Simulation summary

V2Ag4GaSi in No. 166 | DFT (PBEsol) | electronic DOS in a window of about ±0.2 eV centered on the Fermi energy 0.951 states/eV per atom | electron spin polarization in an energy window around EF 65.88 % | highest spin moment of any atom 2.183 μB
SrHg in No. 221 | DFT (r2SCAN) | electronic DOS in a window of about ±0.2 eV centered on the Fermi energy 0.650 states/eV per atom | average vF 6.649 10⁵ m/s
manganese(II) telluride (MnTe) in No. 225 | DFT (PBEsol) (remark: not the ground state) | electronic DOS in a window of about ±0.2 eV centered on the Fermi energy 0.743 states/eV per atom | average vF 5.332 10⁵ m/s | electron spin polarization in an energy window around EF -37.48 % | highest spin moment of any atom 3.789 μB; vs measured: MnTe (hexagonal NiAs type, P63/mmc): ordered moment = 4.8 μB (for Mn, neutron diffraction)
Co2PtNiSi4 in No. 6, -1.5% biaxial strain in the (001) plane | DFT (r2SCAN) | electronic DOS in a window of about ±0.2 eV centered on the Fermi energy 0.227 states/eV per atom
B2 FeCo in No. 221 | DFT (PBE) | electronic DOS in a window of about ±0.2 eV centered on the Fermi energy 0.720 states/eV per atom | average vF 3.847 10⁵ m/s | electron spin polarization in an energy window around EF -57.49 % | Voigt–Reuss–Hill shear modulus 91.13 GPa | Hill-averaged Young's modulus 235.9 GPa | C11 262.8 GPa
NiMoP2 in No. 194 | DFT (r2SCAN) | electronic DOS in a window of about ±0.2 eV centered on the Fermi energy 0.277 states/eV per atom
RhCuCd4 in No. 97, on the lattice of RhAuCd4 | DFT (r2SCAN) (remark: doubtful: the k-mesh, or the interpolation on it, may be too coarse) | electronic DOS in a window of about ±0.2 eV centered on the Fermi energy 0.153 states/eV per atom
titanium diselenide (TiSe2), 2D slab, -1.2% biaxial strain in its plane | PW91 | electronic DOS in a window of about ±0.2 eV centered on the Fermi energy 0.300 states/eV per atom | ΔE vs. the undeformed cell 3.484 meV atom⁻¹ | mean in-plane 2D stress (positive = tensile) -0.947 N/m
ordered Si0.5Ge0.3Sn0.2 in No. 160, -1.2% uniaxial strain along [0001] | DFT-LDA | electronic DOS in a window of about ±0.2 eV centered on the Fermi energy 0.037 states/eV per atom | ΔE vs. the undeformed cell 1.552 meV atom⁻¹ | uniaxial normal stress (compression negative) -1.814 GPa
germanium (Ge) in No. 206, -2% biaxial strain in the (111) plane | GFN1-xTB (tight binding) | electronic DOS in a window of about ±0.2 eV centered on the Fermi energy 0.194 states/eV per atom | ΔE vs. the undeformed cell 6.742 meV atom⁻¹ | average in-plane stress (tensile positive) -2.382 GPa
φ-AgIn2, +1.6% biaxial strain in the (001) plane, other dimensions held | LAK (remark: doubtful: the k-mesh, or the interpolation on it, may be too coarse) | electronic DOS in a window of about ±0.2 eV centered on the Fermi energy 0.392 states/eV per atom
NbReS4 in P-6m2, at 2 GPa | DFT-LDA | electronic DOS in a window of about ±0.2 eV centered on the Fermi energy 0.734 states/eV per atom
ordered Mo0.5W0.5PI in No. 187, at 2 GPa | DFT-LDA | electronic DOS in a window of about ±0.2 eV centered on the Fermi energy 0.630 states/eV per atom
Ru3Sn2 in No. 166, on the lattice of Fe3Sn2 | DFT (PBEsol) | electronic DOS in a window of about ±0.2 eV centered on the Fermi energy 0.984 states/eV per atom
CdCu3O4 in No. 156 | PW91 | electronic DOS in a window of about ±0.2 eV centered on the Fermi energy 1.050 states/eV per atom | electron spin polarization in an energy window around EF -4.67 % | highest spin moment of any atom 0.084 μB
SbNbAs2Cl2 in No. 156, on the lattice of SbNbP2Cl2 | DFT-LDA | electronic DOS in a window of about ±0.2 eV centered on the Fermi energy 0.668 states/eV per atom
CaHfNi4Si4 in No. 12 | PW91 | electronic DOS in a window of about ±0.2 eV centered on the Fermi energy 0.608 states/eV per atom
YBaCuRuO5 in No. 99 | DFT (PBEsol) | electronic DOS in a window of about ±0.2 eV centered on the Fermi energy 0.421 states/eV per atom | electron spin polarization in an energy window around EF -0.22 %
Cr2FeRuN in No. 123, +2% biaxial strain in the (110) plane, other dimensions held | DFT (PBEsol) | electronic DOS in a window of about ±0.2 eV centered on the Fermi energy 1.256 states/eV per atom | ΔE vs. the undeformed cell 18.54 meV atom⁻¹ | average in-plane stress (tensile positive) 13.53 GPa
PtAu in No. 6 | DFT-LDA | electronic DOS in a window of about ±0.2 eV centered on the Fermi energy 0.823 states/eV per atom
anti-CdI2-type dititanium oxide | DFT-LDA | electronic DOS in a window of about ±0.2 eV centered on the Fermi energy 0.363 states/eV per atom | average vF 3.601 10⁵ m/s
InGaNAs in No. 160 | SCAN | electronic DOS in a window of about ±0.2 eV centered on the Fermi energy 0.092 states/eV per atom
CoSnH3 in No. 63 | r2SCAN+rVV10 | electronic DOS in a window of about ±0.2 eV centered on the Fermi energy 0.424 states/eV per atom
PbGe in F-43m | DFT (PBE) | electronic DOS in a window of about ±0.2 eV centered on the Fermi energy 0.187 states/eV per atom | average vF 7.899 10⁵ m/s